formula; space group; system; method; average volume per atom [Å^3/atom]; lab value
Cd2Bi; P6/mmm; -; GGA-PBE; 26.8; -
Mn4InAlC2; P-6m2; -; GGA-PBEsol; 11.4; -
cubic SrTiO3; Pm-3m; -; r²SCAN; 12.0; volume = 11.91 Å³/atom (diffraction)
In2GaSb3; I-4m2; -; GGA-PBEsol; 32.6; -
LaLuAl2O6 (lanthanum lutetium aluminum oxide); No. 123; at 7.5 GPa; PET-OMAD-S (machine-learned potential); 10.0; -
LaYAl2O6 (lanthanum yttrium aluminum oxide); No. 155; -; LDA; 10.2; -
Cd2HgZnS4 (cadmium mercury zinc sulfide); No. 156; P3m1 order with 10% unlike pairs; GGA-PBEsol; 23.5; -
rhombohedral tungsten disulfide; -; -0.8% uniaxial strain along [11-20]; GFN1-xTB (tight binding); 16.9; unstrained WS2 (R3m): volume = 17.74 Å³/atom (diffraction)
Pb6SSe2Te3; C2/m; +3.6% biaxial strain in the (001) plane; PET-OMAD-S (machine-learned potential); 31.1; -
GeSi2N4; No. 6; -3% uniaxial strain along [010]; GGA-PBEsol; 10.9; -
intermetallic CoPtNi2; No. 10; -; GGA-PBE; 12.3; -
Ga2In2As3Sb; No. 6; +2% biaxial strain in the (001) plane; GGA-PBEsol; 27.5; -
Be2CaCS; No. 156; -; revPBE; 13.3; -
Cd6Se5Te; No. 8; +1.6% biaxial strain in the (100) plane; bond-order (force field); 29.0; -
Zr3HfC2N2; No. 8; -; GGA-PBE; 12.5; -
GaAl4Sb5; R3m; -; PET-OMAD-S (machine-learned potential); 29.0; -